Calculated properties

2H-WSe2 (P6_3/mmc, no. 194) by DFT (LDA) → calculated minimum direct energy gap 1.607 eV [lab value: smallest direct gap = 1.73 eV (2H)]
CsRbFe4As4 (Cmmm, no. 65), -2.4% equibiaxial strain in (100) by DFT-PBE → DOS at the Fermi level 0.821 states/eV per atom, spin polarisation near the Fermi level -69.14 %, largest on-site spin moment 0.941 μ_B, strain energy E_s 7.924 meV/atom, mean biaxial stress (tension positive) -2.586 GPa
Na2BiSbO6 (R3, no. 146) by MACE-MPA-0 (machine-learned potential) → G_VRH 32.74 GPa, Young's modulus E in the Hill approximation 84.76 GPa, elastic stiffness coefficient c11 169.7 GPa, elastic stiffness coefficient c12 78.74 GPa, elastic stiffness coefficient c13 26.04 GPa, elastic stiffness coefficient c33 81.52 GPa
MnHg (Pm-3m, no. 221), lattice parameters set to MnZn values by MS2 → total magnetic moment per atom 1.50 Bohr magnetons per atom
Hf2WMoN4 (C2/m, no. 12), uniaxially strained by +2.4% along [010] by DFT-PBE → DOS within ~0.2 eV of E_F 0.271 states/eV per atom
CsP4F13 (I-4), -2.25% uniaxial strain along [001] by SevenNet-l3i5 (machine-learned potential) → strain energy E_s 0.360 meV/atom, applied uniaxial stress (σ > 0 for tension) -0.270 GPa
PdTe2 (P-3m1) by MACE-MPA-0 (machine-learned potential) → volume per atom 25.4 Å³ per atom [lab value: volume = 23.90 Å³/atom (113 K, diffraction)]
beta-Nb3Br8, +2% equibiaxial strain in (0001) by HSEsol → calculated minimum direct energy gap 0.178 eV [lab value: unstrained Nb3Br8 (layer-dimerized low-temperature phase, R-3m): optical gap = 0.37 eV (single crystal, FTIR transmission spectroscopy)]
W2MoReS8 (Imm2, no. 44) by optB88-vdW → DOS within ~0.4 eV of E_F 0.241 states/eV per atom
Al2AsP (P-4m2, no. 115), uniaxially strained by -3% along [001] by DFT (LDA) (remark: without LO-TO splitting) → maximum zone-center phonon frequency (no LO-TO splitting) 427 cm-1
KLiSnN2 (P-4m2), -1% biaxial strain in the (100) plane by DFT-PBEsol → c 6.156 Å, ρ_calc 3.824 g/cm3, average nearest-neighbor distance 2.228 Å, smallest first-neighbour distance of lithium 2.091 Å, longest Li–neighbour distance in the first coordination sphere 2.106 Å, strain perpendicular to the (100) plane 0.504 %
cubic SrTiO3, +1.5% equibiaxial strain in (001) by r2SCANh → calculated minimum direct energy gap 3.237 eV [lab value: unstrained SrTiO3 (Pm-3m): smallest direct gap = 3.85 eV (spectroscopic ellipsometry at room temperature)]
Ni8Ge3Si (Pmm2, no. 25), uniaxially strained by +1.5% along [010] by DFT-PBEsol → calculated band-gap energy 0.00 eV
GeSi2O6 (C222, no. 21), uniaxially strained by +1% along [100] by DFT-r2SCAN → longest Si–neighbour distance in the first coordination sphere 1.612 Å, mean transverse normal strain -0.351 %
Nb8C3N5 (Pmmm, no. 47), +1.5% equibiaxial strain in (001) by WC → DOS within ~0.4 eV of E_F 0.431 states/eV per atom
GeSiO4 (Imm2, no. 44), at 5 GPa by HSE06@PBE → calculated band-gap energy 6.23 eV
Mg2Cd2ZnHgTe6 (C2, no. 5), -0.5% equibiaxial strain in (100) by CHGNet 0.3.0 (machine-learned potential) → volume per atom 34.4 Å³ per atom
WNbS2Se2 (P3m1, no. 156), +1.5% equibiaxial strain in (0001) by PBE+D3(BJ) → volume per atom 19.7 Å³ per atom
Ru3PtRh2 (P3m1, no. 156), -1% equibiaxial strain in (0001) by DFT-PBE → DOS at the Fermi level 1.145 states/eV per atom
VPt3Se8 (P-3m1, no. 164), +2% strain along the [1-100] axis, no transverse cell relaxation by optB86b-vdW → total magnetic moment per atom 0.14 Bohr magnetons per atom
GeTiO4 (F-43m, no. 216) by PET-OMat-S (machine-learned potential) → volume per atom 23.1 Å³ per atom
SiPdGe (P31m, no. 157) by DFT-PBE → volume per atom 16.8 Å³ per atom
Hf3VSe8, nanosheet, +0.8% in-plane biaxial strain by revPBE (remark: doubtful: the average over energy may be far from the value at the Fermi level itself, and can even change the other way) → DOS within ~0.2 eV of E_F 0.485 states/eV per atom
B1 TiC, uniaxially strained by +1% along [001] by DFT-PBEsol → DOS within ~0.2 eV of E_F 0.151 states/eV per atom, mean carrier speed at the Fermi energy 5.622 10⁵ m/s, strain energy E_s 1.236 meV/atom, applied uniaxial stress (σ > 0 for tension) 4.842 GPa
half-Heusler IrMnSb, uniaxially strained by +1.2% along [001] by MACE-MPA-0 (machine-learned potential) → strain energy E_s 0.862 meV/atom, applied uniaxial stress (σ > 0 for tension) 1.199 GPa
TiSiC2 (P3m1, no. 156), uniaxially strained by +4.5% along [1-100] by PET-OMAD-S (machine-learned potential) → volume per atom 11.9 Å³ per atom
HfMoS4 (P-6m2, no. 187) by PBE+D3(BJ) → formation energy from the elements -1.17 eV atom⁻¹
Re3B (Cmcm, no. 63), at 10 GPa by DFT-PBEsol → DOS within ~0.2 eV of E_F 0.532 states/eV per atom
Al6P2NAs3 (P31m, no. 157) by MACE-MPA-0 (machine-learned potential) → G_VRH 33.66 GPa, Young's modulus E in the Hill approximation 89.37 GPa, elastic stiffness coefficient c11 125.7 GPa, elastic stiffness coefficient c12 68.16 GPa, elastic stiffness coefficient c13 56.78 GPa, elastic stiffness coefficient c33 165.4 GPa
Cs6OBr4 (R-3c, no. 167), -0.8% equibiaxial strain in (0001) by DFT-PBE → volume per atom 44.8 Å³ per atom
LuMn4B3O10 (Cm) by PBE+U → total magnetic moment per atom 0.00 Bohr magnetons per atom
CrFeAs2 (P-3m1) by WC → total magnetic moment per atom 0.63 Bohr magnetons per atom